Calculated properties

Al1 In2 Rh1 [Pnma]
functional: DFT-PBEsol
mean atomic volume: 19 A^3/atom

scandium orthoniobate [Cmmm]
functional: MACE-MPA-0 (machine-learned potential)
mean atomic volume: 12 A^3/atom

Ba1 Pd1 Se2 [Cmcm]
functional: optPBE-vdW
mean atomic volume: 29 A^3/atom

Co2 Ni1 Pd3 [P1]
functional: EAM (force field)
mean atomic volume: 13 A^3/atom

manganese(II) diarsenate [C2/m]
functional: r²SCAN+rVV10
remark: not the ground state
mean atomic volume: 12 A^3/atom
expt.: volume 12.57 Å³/atom (295 K, diffraction)

Ba1 Rh2 Sb1 [R-3m]
functional: PET-OMat-S (machine-learned potential)
mean atomic volume: 25 A^3/atom

Cu3 Ti5 [Im-3m]
functional: mBEEF
mean atomic volume: 15 A^3/atom

Bi2 Li3 Sc1 [C2/m]
functional: PET-MAD-S 1.6 (machine-learned potential)
mean atomic volume: 21 A^3/atom